First-principles data

At the SevenNet-l3i5 (machine-learned potential) level, CsLuSe2 (R-3m, No. 166) shows a ΔEf of -1.70 eV atom⁻¹.
According to PET-MAD-S 1.6 (machine-learned potential), LaYCF (R-3m, No. 166) (2 + 2 superlattice) has a ΔEf of -1.75 eV atom⁻¹.
At the PBE+SOC level, WMo3 (P4/mmm, No. 123) (remark: doubtful: it includes the strain energy of another functional's geometry) shows a ΔEf of 0.00 eV atom⁻¹.
In the lab, SrSi2 (I41/amd) shows a formation enthalpy of -120.9 kJ/mol (298 K, Knudsen effusion mass spectrometry and weight loss). According to r2SCAN+rVV10, α-ThSi2-type strontium disilicide (remark: doubtful: it includes the strain energy of another functional's geometry) has a ΔEf of -0.43 eV atom⁻¹.
At the MACE-MPA-0 (machine-learned potential) level, Sn2GeSiO8 (Cmmm, No. 65) shows a ΔEf of -1.97 eV atom⁻¹.
According to vdW-DF-cx, TiW2 (Fmmm) (remark: doubtful: it includes the strain energy of another functional's geometry) has a ΔEf of -0.03 eV atom⁻¹.
At the BLYP level, C38-type manganese aluminum germanide (remark: doubtful: it includes the strain energy of another functional's geometry) shows a ΔEf of -0.10 eV atom⁻¹.
According to DFT (r2SCAN), HfCrN2 (P-3m1, No. 164) (remark: doubtful: it includes the strain energy of another functional's geometry) has a ΔEf of -1.16 eV atom⁻¹.
At the DFT (LDA) level, Y4AlInN6 (Pmmm, No. 47) (1 + 1 superlattice) (remark: doubtful: it includes the strain energy of another functional's geometry) shows a ΔEf of -1.49 eV atom⁻¹.
According to DFT-PBE, Ir4NiCu3 (P2, No. 3) has a ΔEf of 0.11 eV atom⁻¹.
As measured, Cs2WCl6 (Fm-3m) has a formation enthalpy of -1446 kJ/mol (298 K, combustion calorimetry). According to DFT (r2SCAN), vacancy-ordered double perovskite cesium hexachlorotungstate(IV) has a ΔEf of -1.62 eV atom⁻¹.
According to PET-MAD-S 1.6 (machine-learned potential), ScBN2 (P3m1) has a ΔEf of -0.86 eV atom⁻¹.
At the RPBE level, Cd3STe2 (Imm2) (remark: doubtful: it includes the strain energy of another functional's geometry) shows a ΔEf of -0.47 eV atom⁻¹.
As measured, AlYO3 (perovskite, Pnma) has a formation enthalpy of -1813.4 kJ/mol (298 K). According to DFT-PBEsol, AlYO3 (R-3c, No. 167) has a ΔEf of -3.41 eV atom⁻¹.
At the DFT (r2SCAN) level, Ru2Co2Zn2SiGe (P-4m2) (1 + 1 superlattice) (remark: doubtful: it includes the strain energy of another functional's geometry) shows a ΔEf of -0.20 eV atom⁻¹.
At the DFT-PBEsol level, ScInN2 (P3m1, No. 156) (4 + 4 superlattice) shows a ΔEf of -0.91 eV atom⁻¹.